{"compound": "Cu3PS4", "space_group": "P-43m", "method": "PBEsol", "cell volume per atom [A^3/atom]": 16.9, "expt.": "Cu3PS4 (Pmn21): volume = 17.52 Å³/atom (diffraction)"}
{"compound": "Ti2VSn2S10", "space_group": "C2/m", "system": "sheet, 1 layer", "method": "HSE06+D3(BJ)", "remark": "doubtful: this k-mesh is coarse for a metal", "VBM depth below vacuum [eV]": 6.74}
{"compound": "CuNiY", "space_group": "Pmma", "system": "(1 0 0) facet, 10.0 Å thin film", "method": "HSE06", "remark": "doubtful", "DOS near EF (about ±0.2 eV) [states/eV per atom]": 0.518}
{"compound": "BaRu2O6", "space_group": "P-31m", "system": "(11-20) surface, 10.6 Å film", "method": "v2-sregTM", "workfunction [eV]": 4.96}
{"compound": "As2Ba3BiNa3", "space_group": "P-62m", "method": "PBEsol", "cell volume per atom [A^3/atom]": 31.2}
{"compound": "Al7As4P3", "space_group": "R3m", "method": "r2SCAN", "a-axis lattice constant [Å]": 3.954, "c-axis length [Å]": 67.80}
{"compound": "Hg2SeTe2Zn", "space_group": "Cm", "system": "(0 1 0) facet, 4.4 Å thin film", "method": "MS1", "VBM depth below vacuum [eV]": 5.28}
{"compound": "In2Al2PSb3", "space_group": "Pm", "system": "neutral Al-on-P antisite, 32-atom cell", "method": "r2SCAN", "mean outward displacement of first-shell atoms from the defect site [Å]": 0.060, "greatest distance moved by any host atom [Å]": 0.169}